## B2 CuZr, (111) plane strained biaxially by -1%
DFT-PBE results
volume: 17.3 Å³/atom

## NaLiNi2O4 (C2/m)
DFT-PBE results
volume: 9.5 Å³/atom

## Ge$_3$Si (#115), (100) plane strained biaxially by -2%
DFT (LDA) results
volume: 20.5 Å³/atom

## GePb2 (I-4m2)
DFT (LDA) results
volume: 31.9 Å³/atom

## Ir2PdNiSi4 (Pm)
DFT-PBEsol results
volume: 13.7 Å³/atom

## RuCoAl (#107)
PET-OMat-S (machine-learned potential) results
volume: 12.8 Å³/atom

## Y$_2$Sc$_3$GaN$_6$ (#8)
DFT-PBE results
volume: 12.4 Å³/atom

## bismuth oxyselenide (#139)
DFT-r2SCAN results
volume: 18.7 Å³/atom
measured: volume 18.49 Å³/atom (diffraction)